Task: estimate the r2SCAN+U result for CaV$_2$O$_6$ (#12) (remark: without LO-TO splitting).
Answer: maximum zone-center phonon frequency (no LO-TO splitting) 934 cm^-1
As measured, CaV2O6 (C2/m) has a highest zone-centre phonon of 958 cm⁻¹ (powder, Raman spectroscopy).

Q: What does r2SCAN, quasi-harmonic to first order give for zinc-blende CoSe?
A: The direction-averaged linear expansion coefficient α$_L$(300 K) computed with the r2SCAN functional is 6.4 ppm/°C, the r²SCAN mean coefficient of linear thermal expansion (CLTE) between 300 and 1000 K is 7.1 ppm/°C, the average Grüneisen parameter at 300 K (r2SCAN) is 0.64 and the constant-volume thermal pressure coefficient at 300 K from the r2SCAN functional is 1.17 MPa/K.

Q: What does G0W0@r2SCAN give for Cs$_2$NdIO$_6$ (#225) (gap: G0W0) (remark: 4f levels left out)?
A: The computed G0W0 direct quasiparticle gap is 4.49 eV.

Q: What does r2SCAN meta-GGA give for cubic perovskite BaSiO$_3$(110)?
A: The surface energy γ is 0.3 J/m^2.

Task: estimate the r2SCAN meta-GGA result for LiAl$_4$O$_5$(OH)$_3$ (#160).
Answer: d$_h$ 25.9 pC/N, minimum principal piezoelectric strain coefficient for a field along the polar axis 2.5 pC/N, largest shear component of the piezoelectric tensor d$_{ij}$ 14.0 pC/N and highest piezoelectric coupling k² for thickness-shear vibration 20.8 %

Q: What does r2SCAN+D4 give for 2H-VTe2 (P63/mmc)?
A: The ρ$_{calc}$ is 6.41 g/cm³ and the formation energy ΔE$_{cp}$ relative to the most competing phases is 136 meV per atom.

Task: estimate the r2SCAN meta-GGA result for the (10-12) surface of BaAlGe (P63/mmc).
Answer: electron work function 3.1 eV

Q: What does r2SCAN meta-GGA give for TiAl$_9$(151) (#65)?
A: The electron work function is 4.2 eV.